Calculated properties

- Hf3SnO8 (space group P2): HSEsol energy of formation -3.2 eV/atom
- Pt2InSb (space group P-6m2): r2SCAN energy of formation -0.6 eV/atom
- IrTaO4 (space group I41md): r2SCAN energy of formation -2.1 eV/atom
- Na2WTe4O12 (space group C2/c): r2SCAN+rVV10 energy of formation -1.6 eV/atom
- strontium rhodium carbide (Sr2RhC2) (space group P-3m1): r2SCAN energy of formation -0.3 eV/atom
- barium zinc niobium oxide (Ba3ZnNb2O9) (space group P-3m1): PBE0 energy of formation -2.9 eV/atom
- lead neodymium telluride (PbNd4Te3) (space group I4/mmm): r2SCAN energy of formation -1.5 eV/atom
- CaNi2Cu3 intermetallic (space group P6/mmm): r2SCAN energy of formation -0.1 eV/atom
- Ru28B12O (space group P3m1), without spin polarization: r2SCAN energy of formation -0.1 eV/atom
- rubidium titanium tantalum oxide (RbTiTaO5) (space group Pnma): r2SCAN energy of formation -3.1 eV/atom
- Na3Ni2SbO6 (space group C2/m): r2SCAN energy of formation -1.7 eV/atom
- SmNi4Sn2 intermetallic (space group I4/mcm): r2SCAN energy of formation -0.4 eV/atom
- TaNb8 intermetallic (space group I4/mmm): r2SCAN energy of formation 0.0 eV/atom
- lithium actinium tantalum oxide (LiAc2TaO6) (space group P2_1/c): r2SCAN energy of formation -3.4 eV/atom
- FeC3O3S (space group P-1): r2SCAN+rVV10 energy of formation -0.7 eV/atom
- AuCu3-type LaPb3: r2SCAN energy of formation -0.5 eV/atom; vs measured: formation enthalpy -229.3 kJ/mol (300 K, direct isoperibol calorimetry)
- ferroelectric LiNbO3 (space group R3c): HSE06 energy of formation -2.7 eV/atom; vs measured: formation enthalpy -1342 kJ/mol, or -2.782 eV/atom (rhombohedral, powder, 298 K, oxide melt solution calorimetry with thermochemical cycle)
- calcium nickel silicide (CaNi2Si2) (space group I4/mmm): r2SCAN energy of formation -0.7 eV/atom
- Na5SnBi4 intermetallic (space group P4/mmm): r2SCAN+rVV10 energy of formation -0.3 eV/atom
- calcium silver chloride (Ca3Ag2Cl8) (space group R-3m): r2SCAN energy of formation -2.1 eV/atom
- lanthanum zinc oxide (La2ZnO4) (space group Pnma): r2SCAN+rVV10 energy of formation -3.1 eV/atom
- Zn2GeSe4 (space group I-42m): r2SCAN energy of formation -0.6 eV/atom
- Cu12Sb3AsS16 (space group Amm2): HSE06 energy of formation -0.3 eV/atom
- Ag2Zn2Al intermetallic (space group C2/c): r2SCAN energy of formation 0.0 eV/atom